Computed values

## alpha-CuInSe$_{2}$, under +1.5% shear between [100] and [001]
DFT (r2SCAN) results
E$_{strained}$ − E$_{unstrained}$: 0.569 meV per atom
shear stress: 0.495 GPa

## Co$_{3}$Pt$_{3}$Ni$_{2}$ [Pmm2, no. 25]
DFT (PBEsol) results
mass per unit volume: 14.84 g/cc
nearest-neighbor distance averaged over all atoms: 2.539 Å
lattice parameter a: 2.634 Å
lattice parameter b: 3.583 Å
cell length c: 10.43 Å
avg. NN distance at the Pt site (12 neighbors): 2.600 Å

## ordered Mg0.5Zn0.5Sn0.5Ge0.5O3 [#146]
DFT (PBEsol) results
cell volume per atom: 11 Å^3/atom

## InGa$_{5}$As$_{3}$Sb$_{3}$ [Cm, no. 8]
DFT (PBEsol) results
enthalpy of formation: -0.2 eV per atom

## Cs$_{2}$SnPbI$_{6}$ [P4/m, no. 83]
PET-OMat-S (machine-learned potential) results
enthalpy of formation: -1.1 eV per atom

## PbSiGe2 [P-4m2]
DFT-LDA results
enthalpy of formation: 0.2 eV per atom

## YLuGa$_{2}$O$_{6}$ [I$\bar{4}$2m, no. 121]
MACE-MPA-0+D3(BJ) (machine-learned potential) results
cell volume per atom: 11 Å^3/atom

## B2 TiAl [Pm$\bar{3}$m, no. 221]
PET-OMat-S (machine-learned potential) results
cell volume per atom: 16 Å^3/atom

## C15 CaPd$_{2}$
DFT (PBE) results
remark: without LO-TO splitting
top zone-centre optical mode: 246 cm-1

## gray antimony (Sb), -2% axial strain in the [11$\bar{2}$0] direction
PET-OMAD-S (machine-learned potential) results
cell volume per atom: 30 Å^3/atom
experiment: unstrained Sb (R-3m): volume 29.96 Å³/atom (4 K, diffraction)

## AlGa$_{2}$P$_{3}$O$_{12}$ [C2, no. 5]
PET-OMat-S (machine-learned potential) results
cell volume per atom: 14 Å^3/atom

## BiCrO$_{3}$ [R32, no. 155], -1% axial strain in the [0001] direction
PBE+U results
largest single-site spin moment (m$_{max}$): 2.947 Bohr magnetons
experiment: unstrained BiCrO3 (C2/c): ordered moment 2.55 μB (for Cr, by neutron diffraction)

## Nb$_{2}$Si$_{3}$C$_{3}$Sn$_{2}$ [P3m1, no. 156], constrained to the Ge$_{2}$Si$_{3}$C$_{3}$Sn$_{2}$ lattice
DFT-LDA results
density of states N(E) averaged over approximately E$_{F}$ ± 0.2 eV: 0.810 states/eV per atom

## MnB$_{2}$VO$_{6}$ [R$\bar{3}$, no. 148], under +3.38% shear between [11$\bar{2}$0] and [1$\bar{1}$00]
LAK results
magnetic moment: 0.6 μB per atom

## Ba$_{2}$LaSbO$_{6}$ [R$\bar{3}$, no. 148], under +0.75% shear between [1$\bar{1}$00] and [11$\bar{2}$0]
DFT (PBEsol) results
E$_{strained}$ − E$_{unstrained}$: 0.095 meV per atom
shear stress: 0.293 GPa

## In$_{3}$GaP$_{3}$As [R3m, no. 160], biaxially strained by +2% in the (0001) plane
DFT (PBEsol) results
(0001) out-of-plane strain: -1.121 %

## Mg$_{2}$TiHfO$_{6}$ [R3, no. 146]
LAK results
remark: doubtful
CBM effective mass: 5.85 m_0

## As$_{4}$S$_{4}$TeSe [Imm2, no. 44], -3% axial strain in the [100] direction
rev-vdW-DF2 results
cell volume per atom: 26 Å^3/atom

## baddeleyite-type TiO$_{2}$, biaxially strained by +1.6% in the (001) plane
GLLB-SC results
theoretical bandgap energy: 4.2 eV
experiment: TiO2 (TiO2(B)): band gap 3.0 eV (n-type)

## InGaSe$_{2}$ [I222, no. 23], biaxially strained by +2% in the (001) plane
HSE06@PBE results
theoretical E$_{g}$^dir: 0.647 eV

## CoAsP [P2$_{1}$, no. 4], biaxially strained by -1.2% in the (001) plane
DFT (PBE) results
remark: doubtful
(001) out-of-plane strain: 0.736 %

## Ga$_{3}$AlP$_{4}$ [Cm, no. 8], (010) biaxial strain, ε$_{∥}$ = +2%, ε$_{⊥}$ = 0
DFT (r2SCAN) results
remark: doubtful
CBM effective mass: 0.35 m_0

## GaAlNP [P3m1, no. 156]
DFT (PBE) results
cell volume per atom: 16 Å^3/atom

## BaSrHfTiO6 [Pmm2]
TPSS results
theoretical E$_{g}$^dir: 2.599 eV